Computed values

PBE0@PBE predicts that ordered BiIn0.5Ga0.5O3 in P-6m2, No. 187 (pressurized to 1.5 GPa) has a theoretical electronic band gap of 3.02 eV. PBE0@PBE gives AgLi6BiO6 (silver lithium bismuth oxide) in R-3m, No. 166 a theoretical electronic band gap of 2.66 eV. revPBE+D3(BJ) gives ordered Hg0.75Cd0.25 in P63/mmc, No. 194 (keeping the Ag3Cd lattice) a theoretical electronic band gap of 0.00 eV. HSE06@PBE gives ordered CdSe0.5Te0.5 in P3m1, No. 156 a theoretical electronic band gap of 0.86 eV. DFT-HSE06 predicts that chalcopyrite CdGeAs2 (+1.5% biaxial (001) strain at constant perpendicular cell length) has a theoretical electronic band gap of 0.00 eV. Measurements on unstrained CdGeAs2 (I-42d) find a band gap of 0.57 eV. GFN1-xTB (tight binding) predicts that ordered W0.25Mo0.75Se2 in Imm2, No. 44 (+0.8% biaxial strain parallel to (010)) has a theoretical electronic band gap of 1.28 eV. DFT (LDA) gives intermetallic V3Pb in P63/mmc, No. 194 a theoretical electronic band gap of 0.00 eV. In experiments on V3Pb (A15, Pm-3n), the band gap is 0 eV (a metal, no gap). GLLB-SC predicts that InScO3 (indium scandium oxide) in P63/mmc, No. 194 (-0.75% biaxial strain parallel to (0001)) has a theoretical electronic band gap of 4.88 eV.